PBEsol gives the (110) surface plane of zinc telluride (15.0 Å film) an electron affinity (EA) of 3.53 eV. As measured, ZnTe (cubic, F-43m) has an electron affinity of 3.53 eV (298 K).
HSE06+D3(BJ) gives a neutral missing gallium atom (next to 1 Ga and 3 Se) in a sheet of ordered GaSe0.5S0.5 (36-atom cell) (remark: doubtful) an electron affinity (EA) of 5.65 eV.
HSE03 predicts that the (100) surface plane of strontium gallium tantalate [I4/m, #87] (11.1 Å film) has an electron affinity (EA) of 2.24 eV.
HSE06 predicts that a (010)-cut slab of SiCO4 (about 8 Å thick (on the ordered crystal's own axes), with Te for the outermost O) has an electron affinity (EA) of 3.35 eV.
HSE06@PBE gives the (110) surface plane of beta-carborundum (6.2 Å film, hydrogen-capped) an electron affinity (EA) of 2.32 eV.
PBE gives the (100) surface of α-cristobalite GeO2 [P41212] (5.0 Å film) an electron affinity (EA) of 5.02 eV.
PBE+D3(BJ) predicts that a sheet of BiSb3Te6 [Cm] (1 layer) has an electron affinity (EA) of 4.20 eV.
revTPSS gives the (110) surface plane of yttrium scandium indium nitride YSc2In2N5 [I4mm, #107] (7.0 Å film) an electron affinity (EA) of 3.37 eV.
PBEsol gives the (010) surface plane of B4N3P [Cm, #8] (6.8 Å film) an electron affinity (EA) of 4.57 eV.
r²SCAN+D4 gives a two-dimensional crystal of ordered In0.75Ga0.25Se0.75S0.25 [Cm, #8] (2 layers) (remark: doubtful) an electron affinity (EA) of 4.21 eV.
LDA predicts that the (111) surface of vacancy-ordered double perovskite Cs2SnCl6 [Fm-3m] (12.4 Å film) has an electron affinity (EA) of 4.63 eV.
PBE predicts that the (010) surface plane of tantalum niobium oxide TaNbO5 [P2_1/m, #11] (5.8 Å film) has an electron affinity (EA) of 3.83 eV.
PBE gives a two-dimensional crystal of ordered Hf0.5Zr0.5Se2 an electron affinity (EA) of 5.07 eV.
revPBE+D3(BJ) gives the (010) surface plane of ordered Ga0.5Al0.5P [Pmc2_1, #26] (6.7 Å film) an electron affinity (EA) of 3.64 eV.
LDA predicts that the (11-20) surface plane of Ag2Cu3Cl4Br [R3m, #160] (5.9 Å film) has an electron affinity (EA) of 4.52 eV.
rVV10 gives a two-dimensional crystal of SnSb2Te4 [R-3m, #166] (2 layers) an electron affinity (EA) of 4.56 eV.
vdW-DF-C09 predicts that the (010) surface plane of lithium aluminum gallium oxide Li3Al2GaO6 [C2/m, #12] (4.3 Å film) has an electron affinity (EA) of 3.10 eV.
HSE06 gives the (010) surface plane of In3P2Sb [Imm2, #44] (19.3 Å film) an electron affinity (EA) of 3.95 eV.
PBE predicts that the (100) surface plane of SnSi2Ge3 [I-4m2, #119] (4.1 Å film, hydrogen-capped) has an electron affinity (EA) of 3.25 eV.
AM05 predicts that the (100) surface of BaCaZr2O6 [Imm2] (5.8 Å film) has an electron affinity (EA) of 0.64 eV.
r²SCAN gives a two-dimensional crystal of tungsten(IV) sulfide an electron affinity (EA) of 4.00 eV.
HSE06@PBE predicts that the (11-20) surface plane of ordered In0.5Ga0.5N [P3m1, #156] (10.1 Å film) has an electron affinity (EA) of 4.43 eV.
r²SCAN+D3(BJ) gives the (010) surface plane of ordered CdSe0.25Te0.75 [Cm, #8] (6.9 Å film) an electron affinity (EA) of 3.74 eV.
r²SCAN+rVV10 predicts that a two-dimensional crystal of plumbous oxide [P4/nmm, #129] (1 layer) has an electron affinity (EA) of 1.73 eV.
revPBE+D3(BJ) gives a sheet of InS [R3m] (2 layers) an electron affinity (EA) of 4.77 eV.
r²SCAN+rVV10 predicts that a two-dimensional crystal of α-germanium(II) sulfide (1 layer) has an electron affinity (EA) of 3.29 eV. Measurements on GeS (Pnma) find an electron affinity of 4.11 eV (photoemission ionisation energy minus band gap).
LDA gives the (10-10) surface plane of SiGe5C6 [P31m, #157] (9.5 Å film) an electron affinity (EA) of 4.36 eV.
HSE06 predicts that a two-dimensional crystal of diantimony tritelluride [R-3m, #166] (2 layers) has an electron affinity (EA) of 4.24 eV.
PBE predicts that a sheet of SnGeSe2 [Pmc21] (1 layer) (remark: doubtful) has an electron affinity (EA) of 3.72 eV.
PBEsol predicts that the (11-20) surface plane of HgCd2S2Se [P3m1, #156] (4.2 Å film) has an electron affinity (EA) of 3.99 eV.
HSE06 predicts that the (010) surface of Ge2BiSbTe5 [Cm] (6.1 Å film) has an electron affinity (EA) of 3.74 eV.
PBE predicts that the (11-20) surface plane of ordered Ga0.5In0.5Sb [P3m1, #156] (9.1 Å film) has an electron affinity (EA) of 3.82 eV.